First-principles data

At the TM level, the (010) surface of GaAl4P4As (Cm) (3.9 Å film) shows a conduction band minimum below the vacuum level of 3.70 eV. At the HSE12s level, an atomically thin sheet of orthorhombic ordered WSe0.5Te1.5 (Pmc2_1, no. 26) (1 monolayer) (remark: doubtful) shows a conduction band minimum below the vacuum level of 3.41 eV. According to HSE06@PBE, the (100) facet of orthorhombic zirconium(IV) selenide (ZrSe2) (Pca2_1, no. 29) (13.3 Å thin film) has a conduction band minimum below the vacuum level of 2.82 eV. As measured, ZrSe2 (P-3m1) has an electron affinity of 5.02 eV ((001) face, photoemission threshold minus known band gap). At the optPBE-vdW level, a sheet of C3NH5Br (P-1) (2 layers) shows a conduction band minimum below the vacuum level of 3.22 eV. At the LDA level, the (11-20) surface of CuGeAsS (R3m) (9.6 Å film) shows a conduction band minimum below the vacuum level of 4.84 eV. According to r²SCAN, cubic Na2KSb(110) surface (Fm-3m, no. 225) (8.2 Å thin film) has a conduction band minimum below the vacuum level of 2.79 eV. Measurements on Na2KSb (cubic, Fm-3m) find an electron affinity of 1 eV (p-type photocathode). At the PBEsol level, hafnium-site vanadium in a sheet of Hf3S4Se2 (on 1 of 12 sublattice sites) shows a conduction band minimum below the vacuum level of 5.68 eV. At the r²SCAN level, Sb substituting for S (site 1 of 2) in a sheet of ZrS2Br2 (25% Sb) (remark: doubtful) shows a conduction band minimum below the vacuum level of 5.20 eV. At the HISS level, a thin film exposing the (100) face of Al3YO6 (approximately 10 Å thick, indexed in the ordered unit cell, with In on the outermost Al sites) (remark: doubtful: the cells may differ in a second way, such as a distortion that only some of them made, so their differences needn't come from the stated change) shows a conduction band minimum below the vacuum level of 2.39 eV. At the r²SCAN level, tetragonal In4RbI5(110) surface (I4/m, no. 87) (7.7 Å thin film) shows a conduction band minimum below the vacuum level of 2.64 eV. According to HLE17, the (11-20) surface of Mg2PbS3 (P-3m1) (9.5 Å film) has a conduction band minimum below the vacuum level of 4.10 eV. At the vdW-DF-cx level, the (110) facet of orthorhombic sodium aluminum tetrafluoride (NaAlF4) (Cmcm, no. 63) (10.6 Å thin film) shows a conduction band minimum below the vacuum level of 1.65 eV. At the r²SCAN level, rhombohedral ordered Ga0.5Al0.5P(11-20) surface (R-3m, no. 166) (9.6 Å thin film) shows a conduction band minimum below the vacuum level of 4.25 eV. According to TASK, an atomically thin sheet of rhombohedral stannic sulfide (SnS2) (R-3m, no. 166) (1 monolayer) has a conduction band minimum below the vacuum level of 4.79 eV. In the lab, SnS2 (P-3m1) shows an electron affinity of 4.16 eV (single crystal, 300 K, slight surface contamination, possible band bending, XPS and IPES). According to HISS, wurtsalt ZrZnN2(11-20) surface (8.2 Å thin film) has a conduction band minimum below the vacuum level of 1.50 eV. According to optB88-vdW, anticotunnite dilithium oxide(010) surface (7.7 Å thin film) has a conduction band minimum below the vacuum level of 1.56 eV. According to PBEsol, t-hafnium(IV) oxide(100) surface (5.3 Å thin film) has a conduction band minimum below the vacuum level of 2.10 eV. When HfO2 (phase not stated) is measured, the electron affinity is 2.7 eV. At the LDA level, tetragonal ScNaK2F6(100) surface (I4/m, no. 87) (11.9 Å thin film) shows a conduction band minimum below the vacuum level of 2.22 eV. At the mTASK level, tetragonal Al2CaSe4(100) surface (I422, no. 97) (7.4 Å thin film) shows a conduction band minimum below the vacuum level of 1.56 eV. According to SCAN, the (11-20) surface of YH2Cl (P6/mmm) (15.2 Å film) has a conduction band minimum below the vacuum level of 3.41 eV. According to rMGGAC, a sheet of Pt4S3Se3Te2 (Cm) (2 layers) (remark: doubtful) has a conduction band minimum below the vacuum level of 5.32 eV. According to vdW-DF2, the (11-20) surface of InAl3P2Sb2 (R3m) (8.4 Å film) has a conduction band minimum below the vacuum level of 4.24 eV. At the PBEsol level, orthorhombic SnCaBa(010) surface (Pnma, no. 62) (7.9 Å thin film) shows a conduction band minimum below the vacuum level of 3.01 eV. According to PBEsol, the (010) surface of RbVCl6 (C2/m) (10.3 Å film) has a conduction band minimum below the vacuum level of 6.30 eV. According to r2SCAN+rVV10, monoclinic Na3SbCo2O6(010) surface (C2/m, no. 12) (4.5 Å thin film) (remark: doubtful: the run may have ended in a false, metastable or unconverged electronic or spin state) has a conduction band minimum below the vacuum level of 3.09 eV. At the HSE06 level, orthorhombic CeYbSe3(110) surface (Cmcm, no. 63) (7.6 Å thin film) (remark: doubtful: this k-mesh is coarse for a metal) shows a conduction band minimum below the vacuum level of 4.51 eV. According to HSE06, monoclinic NiY2F8(110) surface (C2/m, no. 12) (5.5 Å thin film) has a conduction band minimum below the vacuum level of 1.66 eV. At the r²SCAN level, a neutral vacancy on the oxygen sublattice (VO) (next to 1 Pt and 2 Sn) in a sheet of Pt2SnO6 (cell size N_atoms = 27) (remark: doubtful) shows a conduction band minimum below the vacuum level of 5.44 eV. At the LDA level, an atomically thin sheet of hexagonal platinum disulphide (PtS2) (P6_3mc, no. 186) (layer count 4) (remark: doubtful) shows a conduction band minimum below the vacuum level of 5.31 eV. According to PBEsol, rhombohedral TlAcSe2(10-10) surface (R-3m, no. 166) (13.0 Å thin film) has a conduction band minimum below the vacuum level of 3.31 eV. At the N12-SX level, NaCl-type radium oxide(110) surface (16.0 Å thin film) shows a conduction band minimum below the vacuum level of 1.00 eV. At the HSE06+D3(BJ) level, an atomically thin sheet of monoclinic ordered In2S1.5Se1.5 (Pm, no. 6) (1 monolayer) (remark: doubtful) shows a conduction band minimum below the vacuum level of 4.25 eV.